Computed values

* Al6Sb4Te3 (space group Imm2): r2SCAN+rVV10 shear elastic modulus 24 GPa, Young's modulus E 61 GPa
* HgGa2S2 (space group P-6m2): r2SCAN+rVV10 shear elastic modulus 16 GPa, Young's modulus E 40 GPa
* Y2InN (space group Cmcm): r2SCAN, with independent particles film extinction coefficient at 365 nm 2.16, n_film(365 nm) 2.23
* LiIn4P3TeS (space group R3m), (11-23) surface: r2SCAN+rVV10 γ_surf 0.67 J/m²
* Rb3KLi2Fe2F12 (space group Pn-3m): r²SCAN D_calc 3.99 g cm⁻³, energy above the convex hull of competing phases 3 meV atom⁻¹, cohesive energy 4.27 eV/atom
* GaN (space group P3m1): HSE volume 11.7 Å³ per atom; vs measured: GaN (P63mc): volume 11.52 Å³/atom (diffraction)
* AgBi2InS5 (space group C2/m): r²SCAN formation energy from the elements -0.47 eV/atom
* Bi2SeS2 (space group R-3m): Meep, on r2SCAN with the gap of HSE06 365 nm extinction ratio as a wire-grid polarizer 49.4 dB, wire-grid transmittance T at λ = 365 nm 57 %
* Zn2BeTe3 (space group Cmc21): HSE formation energy from the elements -0.57 eV/atom
* CaPrCo4P4 (space group P4/mmm), (001) surface plane: r²SCAN work function Φ 1.74 eV
* delafossite CuInO2 (space group R-3m), temperature: 300, grain: 50: Boltzmann equation in PET-OMat, on a structure that the potential relaxed and DFT didn't mean LTC in 50 nm grains at 300 K from Boltzmann transport calculations using a machine-learned force field 8.16 W m-1 K-1
* LuYGaSbO7 (space group P4_122): r²SCAN shear elastic modulus 106 GPa, Young's modulus E 269 GPa
* YMg4Zr4 (space group I4/mmm): r²SCAN total magnetic moment per atom 0.00 Bohr magnetons per atom
* GdAu3O6 (space group P31m): HSE (remark: the magnetic order is undecided) maximum on-site magnetic moment 6.92 Bohr magnetons, magnetization 0.61 T, lowest energy among non-FM spin configurations, referenced to FM 0.0 meV per magnetic atom
* Ti2W3Mo5Re4 (space group P4/mmm): GGA-PBEsol ρλ product 11.0 10⁻¹⁶ Ω m², ρλ figure of merit along the optimum axis 9.7 10⁻¹⁶ Ω m², product of bulk resistivity and mean free path along the least favourable axis 14.8 10⁻¹⁶ Ω m², spin polarization of the current (negative for minority spin) 0.00 %
* TlAlSiO4 (space group P6_3): r²SCAN volume 15.1 Å³ per atom; vs measured: TlAlSiO4 (P21/c): volume 15.04 Å³/atom (diffraction)
* MnCo3 (space group Cmmm), (201) surface plane: r²SCAN γ_surf 2.43 J/m²
* Na2CaCrRe2B6P12 (space group Cm): HSE formation energy from the elements -0.43 eV/atom
* CuAlTe2 (space group I-42d), temperature: 300: Boltzmann equation in PET-MAD, on a structure that the potential relaxed and DFT didn't direction-averaged lattice thermal conductivity at 300 K from the phonon BTE with a machine-learning interatomic potential 10.72 W m-1 K-1, κph at 300 K along the most thermally conductive direction, from the BTE using a machine learning potential (MLP) 10.76 W m-1 K-1, lattice contribution to the thermal conductivity at 300 K, minimized over direction (Boltzmann equation, ML interatomic potential) 10.70 W m-1 K-1, ratio of κL along the most conductive direction to that along the least conductive at 300 K (Boltzmann transport, ML interatomic potential) 1.00, direction-averaged LTC in the isotopically pure limit at 300 K (MLP-based phonon BTE) 10.96 W m-1 K-1, mean frequency-normalised phonon linewidth at 300 K from MLIP-based Boltzmann transport 0.94 %; vs measured: thermal conductivity 5.6 W/(m K) (300 K, less the electrons' part)
* L12 TiAl3, (111) surface plane: GGA-PBEsol work function Φ 4.44 eV
* BN (space group F-43m), temperature: 300, grain: 20: r2SCAN+rVV10 κL along the highest-κ direction at 300 K (r2SCAN, BTE) 867.82 W m-1 K-1, Tr(κL)/3 of the isotopically pure material at 300 K (BTE, r2SCAN functional) 1913.18 W m-1 K-1, r2SCAN BTE 4ph share of heat-carrying phonon scattering at T = 300 K 1.0 %, thermal-conductivity-weighted median phonon mean free path at 300 K from r2SCAN BTE calculations 324.8 nm, lattice thermal conductivity along the a axis at 300 K from the Boltzmann transport equation with r2SCAN 867.82 W m-1 K-1, κ_lat,b (300 K, BTE, r2SCAN) 867.82 W m-1 K-1; vs measured: thermal conductivity 7.4 W/(cm K) (zinc blende, 300 K, highest experimentally achieved)
* Sn2GeO6 (space group P42/mnm), (201) surface: r²SCAN γ_surf 1.43 J/m²
* La3Mg2P2Se2 (space group R-3m): r2SCAN+rVV10, for the best-conducting or the mean polarisation (remark: above a zero of ε1 at 1.80 eV that is too damped to count) lowest plasmon energy for the most conductive or the average polarisation 13.30 eV
* Cu3AuBe4 (space group R3): r²SCAN volume 10.6 Å³ per atom